Simulation summary

RbK3Pd2C4 (Pm) by r²SCAN+rVV10 → volume 24 Å³ per atom
alpha-quartz germanium dioxide, treated as non-magnetic by DFT-r2SCAN → volume 14 Å³ per atom [experimental value: GeO2 (P3221): volume = 13.53 Å³/atom (diffraction)]
ZnMn2O3 (P-4m2) by DFT-r2SCAN → volume 12 Å³ per atom
LiEu2CuN2 (No. 136) by DFT-r2SCAN → volume 16 Å³ per atom
defect chalcopyrite HgAl2Se4 by DFT-PBE → volume 27 Å³ per atom [experimental value: volume = 24.99 Å³/atom (diffraction)]
LaPdGe2 (No. 63) by DFT-r2SCAN → volume 21 Å³ per atom
Li4Si (R-3m) by DFT-PBE → volume 15 Å³ per atom
Mg2NCl (magnesium nitride chloride) (No. 166) by DFT-r2SCAN → volume 16 Å³ per atom